Computed values

Q: What does DFT (r2SCAN) give for rhombohedral Ti2CSb (space group R-3m)?
A: The atomic volume is 15 Å^3/atom.

Task: estimate the r2SCAN+rVV10 result for C10H12S3 (space group C2/m).
Answer: atomic volume 10 Å^3/atom

Task: estimate the DFT (r2SCAN) result for ScZrAg2 (space group P4mm).
Answer: atomic volume 20 Å^3/atom

Q: What does r2SCAN+rVV10 give for tetragonal Cs4RbI5 (space group I4/mmm)?
A: The atomic volume is 55 Å^3/atom.

Task: estimate the DFT (r2SCAN) result for monoclinic PmSmTb2N4 (space group P2/m).
Answer: atomic volume 16 Å^3/atom

Q: What does r2SCAN+rVV10 give for monoclinic Sr2AcUS6 (space group P21/c)?
A: The atomic volume is 28 Å^3/atom.

Task: estimate the r2SCAN+rVV10 result for hexagonal CuIn6Sb2 (space group P-62m).
Answer: atomic volume 25 Å^3/atom

Task: estimate the DFT (r2SCAN) result for trigonal YSc2S3 (space group P-3m1).
Answer: atomic volume 19 Å^3/atom

Task: estimate the DFT (r2SCAN) result for tetragonal Sc5Pd2As (space group I4/mcm).
Answer: atomic volume 20 Å^3/atom

Q: What does DFT (r2SCAN) give for monoclinic La2Rh3Ir3B4 (space group P2/m)?
A: The atomic volume is 14 Å^3/atom.

Q: What does DFT (r2SCAN) give for orthorhombic RbPbRhF6 (space group Imma)?
A: The atomic volume is 17 Å^3/atom.

Experiment gives SrAu (P21/m) a volume of 29.10 Å³/atom (diffraction).
Q: What does DFT (r2SCAN) give for orthorhombic SrAu (space group Pnma)?
A: The atomic volume is 29 Å^3/atom.

Q: What does r2SCAN+rVV10 give for C14H10N6 (space group P-1)?
A: The atomic volume is 10 Å^3/atom.

Task: estimate the r2SCAN+U result for langbeinite-type Cs2Ni2Mo3O12.
Answer: atomic volume 16 Å^3/atom

Task: estimate the r2SCAN+rVV10 result for monoclinic C15H11N3O4S (space group P21).
Answer: atomic volume 10 Å^3/atom

Q: What does DFT (r2SCAN) give for orthorhombic Ca3Au6Zn5 (space group Pmmn)?
A: The atomic volume is 19 Å^3/atom.

Q: What does DFT (r2SCAN) give for monoclinic Li3Mg2RuO6 (space group C2/m)?
A: The atomic volume is 9 Å^3/atom.

In the lab, HfGa (Pbcm) shows a volume of 18.35 Å³/atom (diffraction).
Q: What does DFT (r2SCAN) give for orthorhombic HfGa (space group Cmcm)?
A: The atomic volume is 18 Å^3/atom.

Q: What does DFT (r2SCAN) give for orthorhombic TmFe6Ga6 (space group Immm)?
A: The atomic volume is 14 Å^3/atom.

Task: estimate the DFT (r2SCAN) result for tetragonal Rb5Hg19 (space group I4/m).
Answer: atomic volume 31 Å^3/atom

Q: What does r2SCAN+rVV10 give for monoclinic Li3Cr2PaTe6 (space group C2/m)?
A: The atomic volume is 25 Å^3/atom.

Task: estimate the DFT (r2SCAN) result for MnFeRu4Ga2 (space group P4/mmm).
Answer: atomic volume 13 Å^3/atom

Task: estimate the r2SCAN+U result for triclinic AgMoF6 (space group P-1).
Answer: atomic volume 16 Å^3/atom

Task: estimate the r2SCAN+rVV10 result for triclinic C26H38N2 (space group P-1).
Answer: atomic volume 8 Å^3/atom

Q: What does DFT (r2SCAN) give for orthorhombic Hf7Co2Bi2 (space group Imm2)?
A: The atomic volume is 21 Å^3/atom.

Task: estimate the r2SCAN+U result for orthorhombic Mn2O(PO4) (space group Pnma).
Answer: atomic volume 12 Å^3/atom

Task: estimate the DFT (r2SCAN) result for tetragonal Sr4IrAu (space group P4/mmm).
Answer: atomic volume 34 Å^3/atom

Task: estimate the r2SCAN+rVV10 result for monoclinic Rb3Mg2USe6 (space group C2/m).
Answer: atomic volume 28 Å^3/atom

Task: estimate the DFT (r2SCAN) result for tetragonal La2TaPt3Si4 (space group P-4m2).
Answer: atomic volume 19 Å^3/atom

Q: What does r2SCAN+U+rVV10 give for rhombohedral Rb2MgMnBr6 (space group R-3m)?
A: The atomic volume is 30 Å^3/atom.

Task: estimate the DFT (r2SCAN) result for orthorhombic LaIr (space group Cmcm).
Answer: atomic volume 24 Å^3/atom

Task: estimate the DFT (r2SCAN) result for orthorhombic CaRhGe3 (space group Cmmm).
Answer: atomic volume 20 Å^3/atom